Computed values

Task: estimate the HSE result for a Cd-on-Cu substitution in 2H-AlCuO₂ in P6₃/mmc (1 out of 8).
Answer: calculated largest gap near E_F 1.283 eV, calculated HOMO-LUMO gap 0.409 eV, total magnetic moment per cell 1 Bohr magnetons and highest spin magnetic moment among all atomic sites 0.188 Bohr magnetons

Task: estimate the DFT-LDA result for Cl substituting for O (site 2 of 5) in MgZn4O5 in R3m (1 in 20).
Answer: calculated largest gap near E_F 0.777 eV and calculated HOMO-LUMO gap 0.000 eV
Experiment gives Mg0.2Zn0.8O (wurtzite, P63mc) a band gap of 3.58 eV (film, 300 K, UV-Vis transmittance and reflectance).

Task: estimate the optB86b-vdW result for a neutral Sn-on-Zn antisite (site 1 of 2) in SnZn₂SiN₄ in I4̄ (supercell of 40 atoms).
Answer: calculated largest gap near E_F 1.219 eV and calculated HOMO-LUMO gap 0.138 eV

Q: What does evGW@r2SCAN give for RuTiO₃ in R3̄?
A: The calculated largest gap near E_F is 1.204 eV and the calculated HOMO-LUMO gap is 1.204 eV.

Task: estimate the HSEsol result for Br substituting for O (site 1 of 3) in a sheet of AsO2 (1 in 16).
Answer: calculated largest gap near E_F 2.312 eV, calculated HOMO-LUMO gap 1.635 eV, total magnetic moment per cell 1 Bohr magnetons and highest spin magnetic moment among all atomic sites 0.405 Bohr magnetons

Task: estimate the r²SCAN result for Al₃In₃PAs₅ in P1.
Answer: calculated largest gap near E_F 1.267 eV and calculated HOMO-LUMO gap 1.267 eV

Q: What does mBEEF give for a neutral Mg-site vacancy in FeMgLiO₃ in C2 (supercell of 36 atoms)?
A: The calculated largest gap near E_F is 0.683 eV and the calculated HOMO-LUMO gap is 0.683 eV.

Task: estimate the B3LYP result for an Au-on-Ta substitution in trirutile Ta₂NiO₆ (1 out of 8).
Answer: calculated largest gap near E_F 2.631 eV, calculated HOMO-LUMO gap 2.631 eV, total magnetic moment per cell 8 Bohr magnetons and highest spin magnetic moment among all atomic sites 1.725 Bohr magnetons

Q: What does M11 give for a neutral O-site vacancy (site 2 of 3) in SnGe₃O₈ in C2/m (supercell of 36 atoms)?
A: The calculated largest gap near E_F is 8.112 eV and the calculated HOMO-LUMO gap is 8.112 eV.

Task: estimate the HSE result for a S-on-O substitution (site 2 of 3) in Al₄CO₄ in Cmc2₁ (3.12% S-doped).
Answer: calculated largest gap near E_F 4.008 eV and calculated HOMO-LUMO gap 4.008 eV

Q: What does optPBE-vdW give for a Bi-on-Pt substitution in Pt₂CuCa₇O₁₂ in C2 (1 out of 4)?
A: The calculated largest gap near E_F is 0.854 eV and the calculated HOMO-LUMO gap is 0.409 eV.

Q: What does HSE give for Mg substituting for Cu in LaCuCdAs2 in P3m1 (1 in 6)?
A: The calculated largest gap near E_F is 0.605 eV and the calculated HOMO-LUMO gap is 0.000 eV.

Task: estimate the DFT-LDA result for Zn₂CaP₂ in P3̄m1.
Answer: calculated largest gap near E_F 0.838 eV and calculated HOMO-LUMO gap 0.838 eV

Q: What does AM05 give for CaSn2S4 in Ama2?
A: The calculated largest gap near E_F is 1.580 eV and the calculated HOMO-LUMO gap is 1.580 eV.

Task: estimate the HISS result for Cu₂Li₂TeO₆ in C2/m.
Answer: calculated largest gap near E_F 4.968 eV, calculated HOMO-LUMO gap 4.968 eV and highest spin magnetic moment among all atomic sites 0.771 Bohr magnetons

Q: What does r²SCAN give for a Hf-on-Sn substitution in LN-type SnZnO₃ (1 out of 8)?
A: The calculated largest gap near E_F is 2.310 eV and the calculated HOMO-LUMO gap is 2.310 eV.
In experiments on undoped SnZnO3 (R3c), the band gap is 3.4 eV.